DFT results

[rev-vdW-DF2] Fe2SSe (P4/nmm), -1.5% biaxial strain in the (001) plane (remark: doubtful): volume = 16.7 Å³/atom
[PET-OMAD-S (machine-learned potential)] palladium cadmium arsenide Pd3Cd3As2 (Pm) (remark: doubtful: it relaxed to a cell whose proportions differ from the given one's by over 8%): volume = 18.3 Å³/atom
[DFT (PBEsol)] lead zirconium oxide PbZrO3 (I4/m): formation energy = -2.50 eV/atom
[optB88-vdW] CLYC (Cl6Cs2LiY), -1% [110] uniaxial strain: volume = 28.4 Å³/atom; vs measured: unstrained Cl6Cs2LiY (Fm-3m): volume 28.82 Å³/atom (diffraction)
[DFT (PBEsol)] hafnium tin sulfide HfSn3S8 (P-4m2): formation energy = -0.52 eV/atom
[DFT (LDA)] zirconium niobium titanium oxide ZrNbTi2O8 (C222): net magnetic moment = 0.00 μB/atom
[DFT (LDA)] LaMnSi2 (Cmcm), -3% biaxial strain in the (100) plane, other dimensions held: density of states within about 0.2 eV of the Fermi level = 0.582 states/eV per atom, spin polarisation near the Fermi level = -17.58 %, largest spin moment on one atom = 1.502 μB; vs measured: LaMnSi2 (Cmcm): ordered moment 2.07 μB (for Mn, give or take 0.19, at 2 K, by neutron diffraction, on a powder)
[MACE-MPA-0 (machine-learned potential)] LuTaO4 (Cmmm): formation energy = -3.39 eV/atom
[DFT (PBE)] hafnium zirconium titanium oxide HfZrTi2O8 (C222), -3% [010] uniaxial strain: volume = 12.9 Å³/atom
[DFT (PBEsol)] Cu3In2AlO6 (C2/m), +2% uniaxial strain along [100] (remark: doubtful): hole mass (harmonic mean over directions) = 3.344 m_e
[DFT (r2SCAN)] intermetallic TiTa2Nb2Ru5 (P4/mmm), under biaxial strain of -1.5% in the (001) plane: volume = 15.3 Å³/atom
[DFT (PBEsol)] manganese zinc telluride MnZnTe2 (P-4m2), under biaxial strain of +0.75% in the (001) plane (remark: doubtful): hole mass (harmonic mean over directions) = 0.825 m_e
[DFT (PBE)] cubic GaP: volume = 20.8 Å³/atom; vs measured: volume 20.24 Å³/atom (diffraction)
[MACE-MPA-0 (machine-learned potential)] B7CCrFe (Pm): formation energy = -0.12 eV/atom
[PET-OMat-S+D3(BJ) (machine-learned potential)] Al2O5Si (C2/c): energy relative to the P-1 structure = 66.73 meV/atom
[RPBE] TaSiC2 (P3m1), P3m1 order with 25% unlike pairs (remark: doubtful: it includes the strain energy of another functional's geometry): formation energy = -0.03 eV/atom
[DFT (r2SCAN)] yttrium bismuth aluminum oxide YBiAl2O6 (P-3m1): formation energy = -2.85 eV/atom
[revTPSS] hafnium zirconium niobium oxide Hf2ZrNbO8 (Pmm2), under biaxial strain of +0.75% in the (001) plane (remark: doubtful): density of states within about 0.4 eV of the Fermi level = 0.251 states/eV per atom
[PBE+D3(BJ)] Ga2In2SSe3 (P3m1), under biaxial strain of -2% in the (0001) plane: theoretical band gap = 0.94 eV
[DFT (PBEsol)] barium silicide Ba3Si4 (P4_2/mnm), under biaxial strain of +1.5% in the (110) plane: energy relative to the unstrained cell = 2.735 meV/atom, mean in-plane stress, positive in tension = 1.037 GPa
[DFT (PBEsol)] O2Si (P6_222), under biaxial strain of -1% in the (0001) plane: mean electron effective mass = 0.52 m_e; vs measured: O2Si (amorphous): electron mass 0.5 m_e (film, tunnelling effective mass, thermally grown thin oxide, Fowler-Nordheim tunnelling)
[DFT (PBE)] gamma-Ni: density of states within about 0.2 eV of the Fermi level = 1.692 states/eV per atom, mean Fermi velocity = 2.830 10⁵ m/s, spin polarisation near the Fermi level = -79.36 %, largest spin moment on one atom = 0.633 μB; vs measured: ordered moment 0.6 μB (for Ni, reduced to saturation at 0 K)
[SevenNet-l3i5 (machine-learned potential)] intermetallic Sc2ZnSn (P4/mmm), using the Sc2ZnPb cell parameters: lowest optical phonon at the zone centre (negative if imaginary) = 69.32 cm⁻¹
[PBE+D3(BJ)] CdHgSeTe (Pmm2) (remark: without LO-TO splitting): highest zone-center phonon frequency = 181 cm-1